We ran DFT (PBEsol) on ordered Sn0.5Ge0.25Si0.25O2 (space group #47) and found that its energy of formation is -1.86 eV/atom. When V2S3Te (space group Imm2) is calculated with PBE+D3(BJ), the energy of formation is -0.81 eV/atom. When a sheet of WMoS4 is calculated with PET-OMat-S (machine-learned potential), the energy of formation is -0.87 eV/atom. We ran DFT-LDA on PtMoSe4 (space group #10) (remark: doubtful: it includes the strain energy of another functional's geometry) and found that its energy of formation is -0.27 eV/atom. When Pt3NiGeSi3 (space group #6) is calculated with RPBE (remark: doubtful: it includes the strain energy of another functional's geometry), the energy of formation is -0.53 eV/atom. We ran DFT (PBEsol) on Nb2Pt3Co3 (space group #115) and found that its energy of formation is -0.43 eV/atom. When Hf2NbVN4 (space group C2/m) is calculated with DFT (PBEsol), the energy of formation is -1.50 eV/atom. When TaPtS4 (space group #10) is calculated with DFT-LDA, the energy of formation is -0.81 eV/atom. When MgIr6Ga6 (space group #191) is calculated with DFT (PBE) (remark: doubtful: it includes the strain energy of another functional's geometry), the energy of formation is -0.25 eV/atom. When MgZn3P2S (space group #123) is calculated with DFT (PBE), the energy of formation is -0.13 eV/atom. When Cd3ZnS4 (space group Cm) is calculated with revPBE+D3(BJ) (remark: doubtful: it includes the strain energy of another functional's geometry), the energy of formation is -0.71 eV/atom. When NaC8 (space group #70) is calculated with RPBE, the energy of formation is -0.07 eV/atom. When NiO (space group #166) is calculated with DFT-LDA (remark: doubtful: it includes the strain energy of another functional's geometry), the energy of formation is -0.74 eV/atom. In experiments on NiO (R-3m), the formation enthalpy is -239.7 kJ/mol (powder, 298 K, experimental value from Kubaschewski's thermochemical tables). We ran r2SCAN+rVV10 on Nb5S4 (space group #87) (remark: doubtful: it includes the strain energy of another functional's geometry) and found that its energy of formation is -1.04 eV/atom. When Na3MnP2 (space group #72) is calculated with DFT (PBE), the energy of formation is -0.38 eV/atom. We ran DFT (PBEsol) on ZrWVC3 (space group P3m1) and found that its energy of formation is -0.42 eV/atom.